DFT results

| Formula | Space group | Case | Functional | Remark | Result | measured |
|---|---|---|---|---|---|---|
| CdHgS2 | P-4m2 | - | LDA | - | cell volume per atom 24.3 Å³ per atom | - |
| InAlGa2O6 | R3 | - | LDA | - | calculated E_g 2.69 eV | - |
| WTaS4 | P-3m1 | - | SCAN | - | calculated E_g 0.00 eV | - |
| Ga2AlSb3 | Cm | Imm2 order | r2SCAN | - | cell volume per atom 29.1 Å³ per atom | - |
| CoPtCu | P3m1 | - | PBE | - | magnetic moment 0.65 μB per atom | - |
| CuBiBr4 | R-3m | - | PBEsol0 | - | calculated E_g 2.24 eV | - |
| Mg3SSe2 | P3m1 | uniaxial [11-20] strain of -1.5%, laterally clamped | PBE | - | wavenumber of the lowest-lying optical phonon at the Brillouin zone centre (negative if imaginary) 47.71 cm-1; ⟨ε_∞⟩ 4.451 | - |
| TiHf2NbO8 | Cmm2 | - | PBEsol | - | calculated E_g 0.00 eV | - |
| TlGaSb2 | P-4m2 | - | SevenNet-l3i5 (machine-learned potential) | - | cell volume per atom 34.4 Å³ per atom | - |
| Pb3HfNb2O9 | Cmmm | - | MACE-MPA-0 (machine-learned potential) | without LO-TO splitting | ω_max(Γ) 635 cm-1 | - |
| CdZnTe2 | P-4m2 | - | LDA | - | m_h* (harmonic average over directions) 0.112 m_0 | - |
| Fe5Co4Ni | P4/mmm | - | LDA | - | heat of formation 0.05 eV/atom | - |
| zinc-blende CdTe | - | (111) biaxial strain, ε = +1% | PBEsol | - | wavenumber of the lowest-lying optical phonon at the Brillouin zone centre (negative if imaginary) 139.0 cm-1 | - |
| PtAgCu4 | Pm | (001) biaxial strain, ε = +0.5% | PBE | - | calculated E_g 0.00 eV | - |
| cubic perovskite SrTiO3 | - | P = 3 GPa | GW (G0W0@PBE) | - | calculated E_g 3.35 eV | SrTiO3 (perovskite, Pm-3m) at ambient pressure: band gap = 3.27 eV |
| InAuSb2 | P-4m2 | - | PBE | - | mass per unit volume 6.928 g/cm³; nearest-neighbor distance averaged over all atoms 2.743 angstrom; cell length a 4.632 angstrom; mean distance d_avg of the 4 nearest atoms from the Au site 2.696 angstrom | - |
| Pt2TlS3 | P-3m1 | biaxially strained by +1.5% in the (0001) plane, cell otherwise fixed | HSE06@PBE | - | calculated E_g (direct) 1.658 eV | - |
| GeSiO4 | Cmmm | biaxially strained by +3% in the (001) plane, cell otherwise fixed | WC | - | calculated E_g (direct) 2.394 eV | - |
| Sr2NbRuO6 | P4/mbm | - | r2SCAN | doubtful: it includes the strain energy of another functional's geometry | heat of formation -2.63 eV/atom | - |
| simple cubic Sb | - | P = 3 GPa | r2SCAN | - | near-Fermi-level density of states (DOS, window half-width ≈ 0.2 eV) 0.450 states/eV per atom; average v_F 16.42 10⁵ m/s | - |
| SiC | Pmm2 | (010) biaxial strain, ε = -1.2% | r2SCAN | - | calculated E_g 0.00 eV | unstrained SiC (4H polytype, P63mc): band gap = 3.26 eV |
| Sn4Pb4C5Ge3 | P3m1 | - | rev-vdW-DF2 | - | cell length a 3.596 angstrom; unit cell dimension c 31.20 angstrom; mass per unit volume 7.517 g/cm³; nearest-neighbor distance averaged over all atoms 2.436 angstrom | - |
| Sc5AlN6 | C2/m | (001) biaxial strain, ε = +2% | PBE | - | cell length a 14.03 angstrom; unit-cell edge length b 3.216 angstrom; unit cell dimension c 6.251 angstrom; mass per unit volume 4.066 g/cm³; nearest-neighbor distance averaged over all atoms 2.222 angstrom; shortest N–neighbor distance in the first coordination shell 2.185 angstrom | - |
| Pb2CGe | R3m | - | PBE+D3 | - | near-Fermi-level density of states (DOS, window half-width ≈ 0.2 eV) 0.386 states/eV per atom; average v_F 9.097 10⁵ m/s | - |